Computed values

r2SCAN gives InS (Pnnm) (+0.5% biaxial strain in the (100) plane) an atomic volume of 25 Å^3/atom. In experiments on unstrained InS (Pnnm), the volume is 23.29 Å³/atom (diffraction).
PET-OMAD-S (machine-learned potential) predicts that trigonal ZrTi₄MoN₆ (P3m1, No. 156) has an atomic volume of 10 Å^3/atom.
LDA+SOC gives trigonal Mg₃STe₂ (P3̄m1, No. 164) (+1% (101̄0) biaxial strain) an atomic volume of 23 Å^3/atom.
rev-vdW-DF2 predicts that CsLiHfBr4Cl2 (C2) has an atomic volume of 35 Å^3/atom.
HSE06 predicts that monoclinic Pd₅Zn (C2/m, No. 12) has an atomic volume of 15 Å^3/atom.
BEEF-vdW predicts that orthorhombic BaSrIn₄S₄Se₄ (C222, No. 21) (external pressure of 4 GPa) has an atomic volume of 27 Å^3/atom.
PBEsol+D3 gives tetragonal Sr₂CaSbBr₂Cl (P4/mmm, No. 123) an atomic volume of 33 Å^3/atom.
r2SCAN gives orthorhombic LaNi₃Cu₂ (Cmmm, No. 65) an atomic volume of 14 Å^3/atom.